We ran DFT (LDA) on hexagonal germanium(IV) oxide (-1.2% biaxial strain in the (0001) plane) and found that its a-axis length is 4.818 Å, its unit-cell parameter c is 5.672 Å, its calculated density is 4.571 g/cm3, its average nearest-neighbour interatomic distance is 1.754 Å, its min. O–1NN distance is 1.754 Å and its maximum distance from O to its first-shell neighbors is 1.762 Å. In the lab, unstrained GeO2 (hexagonal, α-quartz type, P3121) shows a density of 4.228 g/cm³. In the lab, unstrained GeO2 (quartz type, P3121) shows a = 4.972, c = 5.648 Å.

When ordered CsAuBr₂.₅Cl₀.₅ (Fmm2, No. 42) (+1.5% biaxial strain in the (001) plane) is calculated with DFT-PBE, the a-axis length is 11.29 Å, the unit-cell parameter b is 11.94 Å, the unit-cell parameter c is 11.09 Å, the calculated density is 4.863 g/cm3, the average nearest-neighbour interatomic distance is 2.753 Å and the min. Cs–1NN distance is 3.987 Å.

We ran DFT-PBEsol on Ta₃N₅ (tritantalum pentanitride) (Cmcm, No. 63) and found that its a-axis length is 3.884 Å, its unit-cell parameter b is 10.22 Å, its unit-cell parameter c is 10.24 Å, its calculated density is 10.01 g/cm3, its average nearest-neighbour interatomic distance is 1.996 Å and its min. N–1NN distance is 1.951 Å. Measurements on it find a = 3.893, b = 10.264, c = 10.264 Å (diffraction, on the paper's own axes) and a density of 9.85 g/cm³.

When Ru₃Ir₅ intermetallic (Amm2, No. 38) is calculated with DFT (r2SCAN), the a-axis length is 4.347 Å, the unit-cell parameter b is 5.457 Å, the unit-cell parameter c is 9.460 Å, the calculated density is 18.71 g/cm3, the average nearest-neighbour interatomic distance is 2.682 Å and the min. Ir–1NN distance is 2.682 Å.

When Li3Ag3Sn2 (Pmm2) (-4.5% biaxial strain in the (001) plane) is calculated with DFT-PBE, the a-axis length is 4.563 Å, the unit-cell parameter b is 5.859 Å, the unit-cell parameter c is 5.263 Å, the calculated density is 6.867 g/cm3, the average nearest-neighbour interatomic distance is 2.808 Å and the min. Li–1NN distance is 2.778 Å.

We ran rev-vdW-DF2 on GeSc₄Te₇ (P-3m1, No. 164) (-1.6% biaxial strain in the (0001) plane) and found that its a-axis length is 4.062 Å, its unit-cell parameter c is 23.98 Å, its calculated density is 5.553 g/cm3, its average nearest-neighbour interatomic distance is 2.873 Å, its min. Te–1NN distance is 2.824 Å and its maximum distance from Te to its first-shell neighbors is 3.035 Å.

When CsCl-type ruthenium monoaluminide is calculated with DFT-PBEsol, the a-axis length is 2.976 Å, the calculated density is 8.066 g/cm3 and the average nearest-neighbour interatomic distance is 2.577 Å. In experiments on it, a = 2.992 Å (quoted from Fleischer et al.) and the density is 7.95 g/cm³ (B2).

We ran DFT (LDA) on YCu₄In intermetallic (F-43m, No. 216) and found that its a-axis length is 7.050 Å, its calculated density is 8.679 g/cm3 and its average nearest-neighbour interatomic distance is 2.630 Å.

When Hf2ZrTi3H6 (Pm) is calculated with DFT-PBE, the a-axis length is 5.665 Å, the unit-cell parameter b is 3.121 Å, the unit-cell parameter c is 7.766 Å, the calculated density is 7.255 g/cm3, the average nearest-neighbour interatomic distance is 1.918 Å and the cell angle beta (conventional cell) is 94.61 deg.

When Ni2AuIn2 (P3m1) is calculated with DFT-PBEsol, the a-axis length is 4.276 Å, the unit-cell parameter c is 5.220 Å, the calculated density is 10.93 g/cm3 and the average nearest-neighbour interatomic distance is 2.558 Å.

When WV3SeTe7 (Pm) (+0.5% biaxial strain in the (001) plane) is calculated with r2SCAN+rVV10, the a-axis length is 6.373 Å, the unit-cell parameter b is 3.469 Å, the unit-cell parameter c is 13.22 Å, the calculated density is 7.439 g/cm3, the average nearest-neighbour interatomic distance is 2.657 Å and the min. Te–1NN distance is 2.627 Å.

When HfSnSiO₆ (P2, No. 3) (+1.5% uniaxial strain along [010]) is calculated with DFT (LDA), the a-axis length is 5.518 Å, the unit-cell parameter b is 6.374 Å, the unit-cell parameter c is 5.637 Å, the calculated density is 3.958 g/cm3, the average nearest-neighbour interatomic distance is 1.751 Å and the min. O–1NN distance is 1.618 Å.